First-principles data

| compound | space group | case | measured | method | calculated band gap [eV] |
|---|---|---|---|---|---|
| BrIPb(110) surface | Pnma, orthorhombic | film 10.0 angstroms in thickness | - | hybrid DFT (HSE06) | 3.49 |
| ZrW2 | P63/mmc | - | ZrW2 (Fd-3m): band gap 0 eV (a metal, no gap) | hybrid DFT (HSE06) | 0.00 |
| N5Ti2VZr2(110) surface | I4mm, tetragonal | film 4.4 angstroms in thickness | - | hybrid DFT (HSE06) | 0.00 |
| Ti2RuB2 | P4/mbm | - | - | DFT (PBEsol) | 0.00 |
| BeBr3Tl(001) surface | C2/m, monoclinic | film 21.7 angstroms in thickness | - | hybrid DFT (HSE06) | 4.64 |
| AgAlO2(10-10) surface | P63/mmc, hexagonal | film 10.0 angstroms in thickness | bulk AgAlO2 (Pna21): band gap 2.95 eV (powder) | AM05 | 1.23 |
| AlCsTe2 | I4/mcm, tetragonal | - | - | hybrid DFT (HSE06) | 2.77 |
| Al3Cu3Se8Si | P-4, tetragonal | - | - | hybrid DFT (HSE06) | 2.58 |